Computed values

Ba3SnO in P63/mmc | r²SCAN+rVV10 | magnetic moment: 0.00 μB/atom
CuOsO<sub>3</sub> in C2/m | r²SCAN+U | theoretical least direct gap: 0.63 eV
Sc<sub>2</sub>O<sub>3</sub> in R-3c, non-spin-polarized | r2SCAN | volume: 11.7 Å³/atom [measured: Sc2O3 (Ia-3): volume = 11.89 Å³/atom (296 K, diffraction)]
MgTe in P-3m1 | an optimally tuned hybrid (PBE-based) | tuned share of exact exchange at short range: 35.9 % | spread of the Wannier function that it's tuned on: 4.48 Å²
Rb<sub>3</sub>CoO<sub>2</sub> in Pnma | r2SCAN | density: 3.96 g/cm³ | energy above competing phases: -29 meV/atom | cohesive energy: 3.27 eV/atom
NbPO<sub>5</sub>(111) slab in C2 | r2SCAN | surface energy: 0.36 J/m2
Sb<sub>4</sub>As<sub>2</sub>Te<sub>3</sub> in P-3m1 | r²SCAN+rVV10 | density: 6.52 g/cm³ | energy above competing phases: 41 meV/atom | cohesive energy: 2.79 eV/atom | states at Fermi level: 0.03 per eV per atom
AlVO<sub>4</sub> in Cmcm | r2SCAN | magnetic moment: 0.00 μB/atom
MoOs<sub>8</sub>Ir(001) slab in Amm2 | r2SCAN | surface energy: 3.53 J/m2
WMoS8 in P1 | r²SCAN+D4 | volume: 23.4 Å³/atom
Ti<sub>3</sub>Sb<sub>4</sub> in C2/m, non-spin-polarized | r²SCAN+rVV10 | formation energy: -0.42 eV/atom
Ni<sub>2</sub>Pd<sub>3</sub> in P-3m1, double counting: fixed, bands: r2scan, kelvin: 600 | r²SCAN+DMFT at 600 K with a fixed double counting, paramagnetic | paramagnet's gap by DMFT: 0.0 eV | paramagnet's largest lasting local moment along one axis by DMFT: 0.65 μB | largest instantaneous local moment along one axis by DMFT: 1.06 μB
HfP2Se7 in C2 | r²SCAN+rVV10 | density: 4.32 g/cm³ | energy above competing phases: 44 meV/atom | cohesive energy: 3.74 eV/atom
Ag2TiO3 in Cmc21 | r2SCAN | magnetic moment: 0.00 μB/atom
Ca<sub>9</sub>Nb<sub>7</sub>O<sub>24</sub>(110) slab in P-1 | r2SCAN | surface energy: 1.23 J/m2
HfFe<sub>2</sub>Pt<sub>5</sub> in P4/mmm | r2SCAN (remark: the magnetic order is undecided) | magnetic moment: 0.93 μB/atom
Hf<sub>3</sub>WN<sub>6</sub> in Ibca | r2SCAN | magnetic moment: 0.00 μB/atom
CsIBr<sub>2</sub>(010) slab in Pnma | r²SCAN+rVV10 | surface energy: 0.15 J/m2
ordered Mg<sub>0.8</sub>Hg<sub>0.2</sub>O in C2/m | r²SCAN+rVV10 | theoretical band gap: 2.21 eV
HfO in P-62m | r2SCAN | shear modulus: 140 GPa | Young's modulus: 347 GPa
η-carbide W<sub>3</sub>Mn<sub>3</sub>C, double counting: fixed, bands: pbesol, kelvin: 600 | PBEsol+DMFT at 600 K with a fixed double counting, paramagnetic | paramagnet's gap by DMFT: 0.0 eV | mass enhancement by DMFT: 1.90 | electronic heat capacity coefficient γ by DMFT, per formula unit: 27.7 mJ/(mol K²) | paramagnet's largest lasting local moment along one axis by DMFT: 0.98 μB | largest instantaneous local moment along one axis by DMFT: 2.30 μB
Cr<sub>4</sub>Co<sub>7</sub>Ga<sub>3</sub> in R-3m | r2SCAN | volume: 11.4 Å³/atom
V3(PO4)2 in C2/m | r²SCAN+U | shear modulus: 85 GPa | Young's modulus: 216 GPa
BaRh<sub>2</sub>SiS<sub>6</sub> in P-1 | HSE06 | theoretical least direct gap: 2.17 eV | density: 4.19 g/cm³
Nb4SbS8 in Pmma | r²SCAN+rVV10 | volume: 20.4 Å³/atom
MnFeSn in Pnma | r2SCAN | volume: 16.1 Å³/atom
In3O4 in P-1 | r2SCAN | density: 7.08 g/cm³ | energy above competing phases: 72 meV/atom | cohesive energy: 4.34 eV/atom | states at Fermi level: 0.03 per eV per atom
CuAl<sub>3</sub>O<sub>5</sub> in Pmn2<sub>1</sub> | r2SCAN | magnetic moment: 0.00 μB/atom
FeZrF7 in C2/m | r²SCAN+U+rVV10 | magnetic moment: 0.00 μB/atom
YZn<sub>4</sub>Ge<sub>2</sub> in R-3m | r2SCAN | density: 6.70 g/cm³ | energy above competing phases: 179 meV/atom | cohesive energy: 2.72 eV/atom | states at Fermi level: 0.27 per eV per atom
Ta<sub>2</sub>Mn<sub>3</sub>Co(12-32) slab in R-3m | r2SCAN | work function: 4.00 eV
HgMnS<sub>2</sub> in R3m | HSE06 | theoretical band gap: 1.63 eV